formula & space group & system & lab value & method & result \\
\hline
monoclinic TaVO5 & Pm & - & - & LDA & lattice constant a 3.740 angstrom; unit-cell edge length b 3.604 angstrom; unit cell dimension c 6.292 angstrom; ρ_calc 6.209 g cm⁻³; average distance from each atom to its closest neighbor 1.814 angstrom; conventional-cell β 100.5 degrees \\
Ta4Nb3C7 & R-3m & -2% biaxial strain in the (0001) plane & - & GGA-PBE & lattice constant a 3.105 angstrom; unit cell dimension c 55.08 angstrom; ρ_calc 11.77 g cm⁻³; average distance from each atom to its closest neighbor 2.215 angstrom; min. Nb–1NN distance 2.220 angstrom; maximum distance from Nb to its first-shell neighbors 2.232 angstrom \\
monoclinic GeSiN2O & Cm & - & - & GGA-PBEsol & lattice constant a 10.19 angstrom; unit-cell edge length b 2.984 angstrom; unit cell dimension c 4.780 angstrom; ρ_calc 3.723 g cm⁻³; average distance from each atom to its closest neighbor 1.704 angstrom; conventional-cell β 117.4 degrees \\
FeCoPdNi & Pmmm & - & - & GGA-PBEsol & lattice constant a 3.559 angstrom; unit-cell edge length b 3.582 angstrom; unit cell dimension c 3.692 angstrom; ρ_calc 9.875 g cm⁻³; average distance from each atom to its closest neighbor 2.525 angstrom; min. Fe–1NN distance 2.525 angstrom \\
monoclinic WSeTe & Cm & -1.6% biaxial strain in the (001) plane & - & rVV10 & lattice constant a 27.85 angstrom; unit-cell edge length b 3.416 angstrom; unit cell dimension c 6.033 angstrom; ρ_calc 9.225 g cm⁻³; average distance from each atom to its closest neighbor 2.635 angstrom; min. Te–1NN distance 2.737 angstrom \\
orthorhombic AlB7N8 & Cmm2 & -3% uniaxial strain along [001] & - & PBE+D3(BJ) & lattice constant a 5.241 angstrom; unit-cell edge length b 12.91 angstrom; unit cell dimension c 4.344 angstrom; ρ_calc 2.426 g cm⁻³; average distance from each atom to its closest neighbor 1.445 angstrom; min. N–1NN distance 1.376 angstrom \\
Ba2ZrTiS6 & P-3m1 & -2.4% biaxial strain in the (11-20) plane & - & GGA-PBEsol & lattice constant a 6.625 angstrom; unit cell dimension c 5.830 angstrom; ρ_calc 4.457 g cm⁻³; average distance from each atom to its closest neighbor 2.608 angstrom; min. S–1NN distance 2.416 angstrom; maximum distance from S to its first-shell neighbors 2.515 angstrom \\
tetragonal YBi2O4Cl & P4/mmm & +2.25% biaxial strain in the (110) plane & unstrained YBi2O4Cl (P4/mmm): a = 3.85, c = 8.884 Å (synchrotron powder XRD) & GGA-PBEsol & lattice constant a 3.874 angstrom; unit cell dimension c 9.028 angstrom; ρ_calc 7.433 g cm⁻³; average distance from each atom to its closest neighbor 2.396 angstrom; min. Cl–1NN distance 3.371 angstrom; maximum distance from Cl to its first-shell neighbors 3.874 angstrom \\
perovskite yttrium chromite & - & spins alternating (001) planes & YCrO3 (orthorhombic perovskite, Pnma): a = 7.533, b = 5.521, c = 5.242 Å (321 K, Pmnb setting, time-of-flight neutron powder diffraction, on the paper's own axes); YCrO3 (perovskite, Pnma): density 5.746 g/cm³ (from unit-cell volume) & GGA-PBE & lattice constant a 5.566 angstrom; unit-cell edge length b 7.594 angstrom; unit cell dimension c 5.263 angstrom; ρ_calc 5.640 g cm⁻³; average distance from each atom to its closest neighbor 2.045 angstrom \\
hexagonal HfVN2 & P-6m2 & +1.2% biaxial strain in the (0001) plane & - & GGA-PBEsol & lattice constant a 2.968 angstrom; unit cell dimension c 5.261 angstrom; ρ_calc 10.65 g cm⁻³; average distance from each atom to its closest neighbor 2.134 angstrom; min. Hf–1NN distance 2.216 angstrom; maximum distance from Hf to its first-shell neighbors 2.216 angstrom \\
moncheite (platinum ditelluride) & - & at 4.5 GPa & PtTe2 (CdI2 type (C6), P-3m1) at ambient pressure: a = 4.01, c = 5.2 Å; PtTe2 (moncheite, P-3m1) at ambient pressure: density 10.16 g/cm³ & PBE+D3(BJ) & lattice constant a 4.011 angstrom; unit cell dimension c 4.914 angstrom; ρ_calc 10.92 g cm⁻³; average distance from each atom to its closest neighbor 2.680 angstrom; min. Te–1NN distance 2.680 angstrom; maximum distance from Te to its first-shell neighbors 2.680 angstrom \\
monoclinic ordered Sn0.125Si0.375Ge0.5 & Cm & - & - & GGA-PBE & lattice constant a 13.35 angstrom; unit-cell edge length b 8.090 angstrom; unit cell dimension c 9.671 angstrom; ρ_calc 4.329 g cm⁻³; average distance from each atom to its closest neighbor 2.450 angstrom; conventional-cell β 133.5 degrees \\
tetragonal Fe7Co4Ni3 & P4/mmm & +1% uniaxial strain along [001] & - & GGA-PBE & lattice constant a 2.684 angstrom; unit cell dimension c 22.38 angstrom; ρ_calc 8.269 g cm⁻³; average distance from each atom to its closest neighbor 2.473 angstrom; min. Co–1NN distance 2.435 angstrom; maximum distance from Co to its first-shell neighbors 3.106 angstrom \\
EuRuAl3 & P4/mmm & - & - & PBE+U & lattice constant a 6.569 angstrom; unit cell dimension c 6.547 angstrom \\
trigonal WMo2ReS8 & P3m1 & +3.6% biaxial strain in the (0001) plane & - & PBE+D3(BJ) & lattice constant a 3.262 angstrom; unit cell dimension c 23.69 angstrom; ρ_calc 6.226 g cm⁻³; average distance from each atom to its closest neighbor 2.417 angstrom; min. Mo–1NN distance 2.424 angstrom; maximum distance from Mo to its first-shell neighbors 2.425 angstrom \\
TlSbTe2 & R-3m & - & a = 4.439, c = 23.2 Å (F5_1), density 7.26 g/cm³ & GGA-PBE & lattice constant a 4.498 angstrom; unit cell dimension c 23.83 angstrom; ρ_calc 6.937 g cm⁻³; average distance from each atom to its closest neighbor 3.195 angstrom \\